Computed values

SevenNet-l3i5 (machine-learned potential) run on MgHfIrRh (F-43m) finished: shear modulus (Hill average) = 42.97 GPa, Young's modulus (Hill average) = 119.0 GPa, elastic constant C11 = 199.3 GPa, elastic constant C12 = 158.1 GPa, elastic constant C44 = 69.95 GPa, Poisson's ratio (Hill average) = 0.385
r2SCAN run on Pt (Fm-3m), +0.5% biaxial strain in the (110) plane finished: density = 21.11 g/cm³, mean distance to the nearest neighbour = 2.768 Å, shortest distance from Pt to its first shell of neighbours = 2.768 Å, longest distance from Pt to its first shell of neighbours = 2.800 Å, strain normal to the (110) plane = -0.633 % [measured: unstrained Pt (Fm-3m): density 21.45 g/cm³ (pure)]
r2SCAN run on Mg2Zn3S3Te2 (R3m), uniaxial strain ε = +1% along [1-100] (remark: without LO-TO splitting) finished: highest zone-center phonon = 365 cm-1
PBEsol run on RuIr2CuAl4 (P4mm) finished: bulk modulus = 203 GPa
r2SCAN run on zincblende MgTe, uniaxial strain ε = -1.2% along [001] finished: computed band gap = 3.08 eV [measured: unstrained MgTe (F-43m): band gap 3.5 eV (quoted in the Experimental column of Table 1)]
MACE-MPA-0 (machine-learned potential) run on TiAg2 (P6/mmm) finished: lowest optical phonon at the zone centre (negative if imaginary) = -29.77 cm⁻¹
PBEsol run on Li2Zn3Al (R-3m) finished: volume = 15.6 Å³/atom
PBEsol run on RbKS5 (Cm), external pressure of 3 GPa (remark: doubtful) finished: mean electronic relative permittivity = 5.141, long-wavelength refractive index (mean over directions) = 2.267